First-principles data

Task: estimate the DFT-r2SCAN result for CrNbI6 [R3].
Answer: magnetic moment per atom 0.62 Bohr magnetons per atom

Task: estimate the DFT-r2SCAN result for Zr2CdTl [Cmmm].
Answer: elongation of the equilibrium morphology 1.12, flatness of the Wulff construction 1.02, ⟨γ⟩_Wulff 1.385 J m⁻², formation energy of a 5 nm nanoparticle 0.073 eV/atom and particle sphericity from the Wulff construction 0.93

Task: estimate the r2SCAN+rVV10 result for the (001) facet of Zr4GaP [P4/mcc].
Answer: electron work function 4.30 eV

Q: What does r2SCAN+rVV10 give for Cd4Te3Se [I-42m]?
A: The average volume per atom is 33.1 Å³/atom.

Task: estimate the DFT-r2SCAN result for Mg2Ir5SiB2 [P4/mbm].
Answer: heat of formation -0.65 eV/atom

Q: What does DFT-r2SCAN give for neutral V_O in high-temperature clinoenstatite (MgSiO3) (O-rich)?
A: The defect formation energy is 6.00 eV.

Q: What does r2SCAN, with the LDA for the positron give for Sc5Pt6Cd [Immm] (vacancy: Pt1) (remark: may be too large)?
A: The share of the positron within 2 Å of the missing Pt1 is 85 %.

Task: estimate the DFT-PBEsol result for the (10-11) surface of ThNi2 [P6/mmm] (no spin).
Answer: specific surface energy 1.38 J m⁻²

Task: estimate the DFT-r2SCAN result for Ta8W56N [I4mm] (no spin).
Answer: heat of formation -0.04 eV/atom

Q: What does r2SCAN+rVV10 give for Cs2GaF5 [P4/mmm]?
A: The shear modulus of elasticity is 16 GPa and the Young's modulus is 41 GPa.

Task: estimate the DFT-r2SCAN result for the (110) facet of Ti5Ga3 [I4/mcm].
Answer: specific surface energy 2.09 J m⁻²

Task: estimate the DFT-HSE06 result for Cu2InSe2S [P-3m1].
Answer: heat of formation -0.39 eV/atom

Q: What does DFT-PBEsol give for LiCoAs [P4/nmm]?
A: The magnetic moment per atom is 0.00 Bohr magnetons per atom.

Task: estimate the DFT-HSE06 result for Rb2Pt(CN)4 [P2_1/c].
Answer: calculated lowest direct bandgap 4.69 eV and calculated band gap with SOC 4.40 eV

When Zn3Ta2O8 (C2/c) is measured, the band gap is 4.5 eV (powder, UV-Vis diffuse reflectance).
Q: What does DD-RSH-CAM with spin-orbit coupling give for Zn3Ta2O8 [C2/c]?
A: The calculated VBM–CBM gap is 6.84 eV.

Q: What does the study of a defect in HSE06 (with r2SCAN's lattice and size correction) give for N_O in cubic perovskite SrSiO3?
A: The HSE06 donor ionization energy is 3.59 eV, the HSE06 defect acceptor level above the VBM is 1.97 eV and the depth of the deepest CTL from the closest band edge (HSE06 hybrid functional) is 1.97 eV.